DFT results

Sc2PdCuAl4 (space group Amm2) by rev-vdW-DF2 (remark: doubtful: it includes the strain energy of another functional's geometry) => energy of formation -0.64 eV per atom
CuPt4 (space group I4/m), (100)-oriented surface, 9.1 Å thick layer by GGA-PBEsol => calculated band gap 0.00 eV
Li5NbO5 (space group C2/c), V_Li^× (site 1 of 3), supercell of 44 atoms by TASK => net spin moment of the cell 1 μB, largest spin moment on one atom 0.226 μB
La3Y2 (space group R-3m) by GGA-PBEsol (remark: without LO-TO splitting) => top optical phonon 111 cm⁻¹
CuRu4Zr5 (space group P4/mmm), (101)-oriented surface, 12.6 Å thick layer by PET-OMAD-S (machine-learned potential) => surface energy 2.45 J/m²
Pb4SSe2Te (space group P2/m), Se_S^×, pure-element reservoirs, 32-atom supercell by DFT-LDA => defect formation energy 0.08 eV
Al6Fe (space group Cmcm) by r²SCAN => lattice constant a 7.374 Å, lattice constant b 6.411 Å, lattice constant c 8.687 Å [observed: a = 7.437 Å (diffraction, on the paper's own axes)]
BiPt9Sn2 (space group P4/mmm) by optB88-vdW => density of states within about 0.4 eV of the Fermi level 0.521 states/eV per atom
In3MgY4 (space group I4/mmm), (100)-oriented surface, 10.5 Å thick layer by N12 => calculated band gap 0.00 eV
AuHf4S8 (space group F-43m), (001)-oriented surface, 10.4 Å thick layer by MS-PBEl => density of states within about 0.2 eV of the Fermi level 0.242 states/eV per atom
Ca3CoMnO6 (space group R-3c), neutral Co-on-Mn antisite, 44-atom cell by GGA-PBEsol => net spin moment of the cell 22 μB, largest spin moment on one atom 2.617 μB
Au2Ga5 (space group C2/c) by r²SCAN => volume 17.8 Å³ per atom
ScHfIrPd (space group F-43m) by PET-OMat-S (machine-learned potential) => bulk modulus 157 GPa
CdGa2Se2Te2 (space group P1) by r²SCAN => lattice constant a 5.993 Å, lattice constant b 6.060 Å, lattice constant c 7.007 Å
IrNb, thin film exposing the (001) face, around 10 angstroms thick, outermost niobium swapped out for vanadium by vdW-DF => density of states within about 0.2 eV of the Fermi level 1.072 states/eV per atom
Se2Ta (space group P-6m2), free-standing 2D crystal, 2-layer-thick film by GAM => density of states within about 0.2 eV of the Fermi level 0.785 states/eV per atom
HISeZr (space group R3m), free-standing 2D crystal, 2-layer-thick film by HSE12s (remark: doubtful) => electron affinity 2.46 eV
AsBiCoO5 (space group P-1) by B1WC => calculated widest gap near the Fermi level 3.224 eV, calculated gap between filled and empty levels 3.224 eV, largest spin moment on one atom 2.694 μB
OSc6Sn2 (space group P-3m1), Sc_Sn^×, supercell of 27 atoms by HISS => density of states within about 0.4 eV of the Fermi level 0.705 states/eV per atom
In3Sc12Zn (space group P4/mmm), Pb_In (site 2 of 2), 1 of 6 replaced by r²SCAN+rVV10 => density of states within about 0.4 eV of the Fermi level 1.389 states/eV per atom
GaOZr3 (space group Cmcm), V_Ga^×, supercell of 30 atoms by HISS => density of states within about 0.4 eV of the Fermi level 0.436 states/eV per atom
Au3In2NiPd3 (space group Cm) by MACE-MPA-0 (machine-learned potential) => energy of formation -0.27 eV per atom
D022 TaAl3 (space group I4/mmm), Be substituting for Al (site 1 of 2), 6.67% Be by r²SCAN => lattice constant a 3.804 Å, lattice constant c 8.513 Å, mean distance from the doped site to its 12 nearest neighbours 2.769 Å, change in volume per atom -1.560 %
Bi4GeTe7 (space group P-3m1), Er_Bi (site 2 of 2), 1 of 12 replaced by r²SCAN+rVV10 => net spin moment of the cell 3 μB, largest spin moment on one atom 2.845 μB